First-principles data

[PET-MAD-S 1.6 (machine-learned potential)] Au₅Pd₃Sn₈ (space group P-3m1): V/N = 21.8 Å^3/atom
[DFT-PBE] rock-salt ScN, -1.2% uniaxial deformation along [110]: electronic density of states near the Fermi level (within about 0.2 eV) = 0.022 states/eV per atom, strain energy = 2.014 meV/atom, longitudinal stress in uniaxial tension (+) or compression (−) = -4.711 GPa
[SevenNet-l3i5 (machine-learned potential)] CaPt₅ (space group P6/mmm): ΔEf = -0.54 eV/atom
[DFT-PBEsol] PtCo₃SiS₂ (space group R-3m), at 20 GPa: ΔV/V0 = -10.49 %
[DFT-PBEsol] In5GaP3As3 (space group Cm): ΔEf = -0.21 eV/atom
[DFT-PBE] galena (PbS): V/N = 27.1 Å^3/atom [measured: volume = 26.15 Å³/atom (diffraction)]
[MACE-MPA-0 (machine-learned potential)] SnHfSiO₆ (space group P2), +1% (001) biaxial strain: V/N = 20.4 Å^3/atom
[DFT-r2SCAN] KZn₂BO₃Cl₂ (space group R32), +1.6% (0001) biaxial strain: calculated lowest direct band-gap energy E_dir = 4.737 eV
[MACE-MPA-0 (machine-learned potential)] BaCoPdAs2 (space group I-4m2) (remark: not the ground state): compression modulus = 54 GPa
[vdW-DF-C09] rhombohedral CrCl₃, -2.25% uniaxial deformation along [11-20]: maximum local spin moment = 2.816 Bohr magnetons [measured: unstrained CrCl3 (R-3): ordered moment = 2.86 μB (single crystal, for Cr, 5.5 K, single-crystal neutron diffraction)]
[DFT-PBE] HfSSe, sheet, +0.8% uniaxial strain along a shortest lattice vector (remark: doubtful): me* = 0.36 m_e
[DFT (LDA)] Sn₃SO₆ (space group Cmcm), at 2 GPa: lattice parameter a = 9.848 angstrom, cell parameter along the b axis = 11.07 angstrom, unit-cell edge length c = 5.555 angstrom, D_calc = 5.312 g/cc, mean nearest-neighbour distance = 1.822 angstrom, average distance from the Sn site to the atoms in its nearest-neighbour shell = 2.285 angstrom [measured: Sn3SO6 (orthorhombic) at ambient pressure: density = 4.48 g/cm³]
[PET-OMat-S+D3(BJ) (machine-learned potential)] K₂Ag₂SeTe (space group P4mm): softest optical mode frequency at q = 0 (negative if unstable) = 34.18 cm^-1
[DFT-PBEsol] In₂Al₃P₄As (space group R3m): C13 = 41.60 GPa, C33 = 143.4 GPa, C44 = 33.26 GPa, polycrystalline Poisson's ratio ν (Hill average) = 0.283, empirically predicted hardness HV = 5.746 GPa, longitudinal wave speed cL in a polycrystal = 5.826 km/s
[DFT-PBEsol] InGaPAs (space group Pm), +3% (100) biaxial strain: strain energy = 17.91 meV/atom, average of the two in-plane principal stresses (tension taken as positive) = 3.854 GPa
[PET-MAD-S 1.6 (machine-learned potential)] NbWO₄ (space group Cmmm), -2.4% (100) biaxial strain: V/N = 10.9 Å^3/atom
[PET-OMat-S (machine-learned potential)] TaNbMo2C2 (space group P3m1), P3m1 order with 10% unlike pairs: relative energy vs. the P3m1 ordering with 40% heteroatomic pairs = 6.508 meV/atom
[DFT-PBEsol] K₂TaNbO₆ (space group R3m): ΔEf = -2.70 eV/atom
[PBE+D3(BJ)] Zr₂Pd₃AlCl₂ (space group I-4m2), at 0.5 GPa: lattice parameter a = 3.481 angstrom, unit-cell edge length c = 26.04 angstrom, D_calc = 6.313 g/cc, mean nearest-neighbour distance = 2.584 angstrom, smallest first-neighbour distance of palladium = 2.461 angstrom, first-shell Pd bond distance (max.) = 2.745 angstrom
[PBE+U] As₄MnOs₂O₁₄ (space group P-1): magnetic moment per atom = 0.14 Bohr magnetons per atom
[DFT-PBEsol] AlGa₂P₃ (space group Imm2), at 8 GPa: elastic-constant Debye temperature TD = 456.7 K
[DFT-PBEsol] AuSn2Sb2 (space group C2/c): lattice parameter a = 12.00 angstrom, cell parameter along the b axis = 6.421 angstrom, unit-cell edge length c = 6.623 angstrom, D_calc = 8.969 g/cc, mean nearest-neighbour distance = 2.844 angstrom, cell angle beta (conventional cell) = 100.4 degrees
[DFT-PBEsol] PdNi (space group R-3m): ΔEf = 0.07 eV/atom
[PW91] Ti2VC2N (space group I4mm): electronic density of states near the Fermi level (within about 0.2 eV) = 0.430 states/eV per atom
[PBE0+D3(BJ)] BaCaHf2O6 (space group Pm): calculated E_gap = 5.89 eV
[PBE+D3(BJ)] W₂Sn₂S₃Se₅ (space group P3m1): V/N = 21.1 Å^3/atom
[DFT-r2SCAN] Ni4Cd3Ge3 (space group P2/m), at 10 GPa: electronic density of states near the Fermi level (within about 0.2 eV) = 0.305 states/eV per atom
[DFT-PBEsol] NbGeSiO₆ (space group P2): ΔEf = -2.18 eV/atom
[DFT-PBEsol] KBO₂ (space group Fd-3m): ΔEf = -2.14 eV/atom [measured: KBO2 (R-3c): formation enthalpy = -981.6 kJ/mol (298.15 K)]
[MACE-MPA-0 (machine-learned potential)] La₂NiAlO₆ (space group P4/mmm) (remark: without LO-TO splitting): highest Γ-point phonon frequency = 591 cm^-1
[DFT-PBEsol] rock-salt BaTe (space group Fm-3m), +3.6% uniaxial strain along [001], other dimensions held: mean nearest-neighbour distance = 3.475 angstrom, smallest first-neighbour distance of tellurium = 3.475 angstrom, first-shell Te bond distance (max.) = 3.600 angstrom
[DFT-PBE] ordered Ta₀.₅Nb₀.₅Co₃ (space group P4/mmm), +1.2% (100) biaxial strain: electronic density of states near the Fermi level (within about 0.2 eV) = 1.055 states/eV per atom, strain energy = 3.884 meV/atom, average of the two in-plane principal stresses (tension taken as positive) = 4.326 GPa